CaBa5, (10-10)-oriented film, about 13 Å thick ({11-20} on the underlying hexagonal axes), with La for the outermost Ba by HSE → computed band-gap energy 0.00 eV
SrY2O4 (strontium yttrium oxide) (Fd-3m, no. 227) by GGA-PBEsol → static dielectric constant ε0 13.7; vs experimental value: SrY2O4 (Pnma): static permittivity 15.4 (polycrystal, microwave measurement at 11 GHz)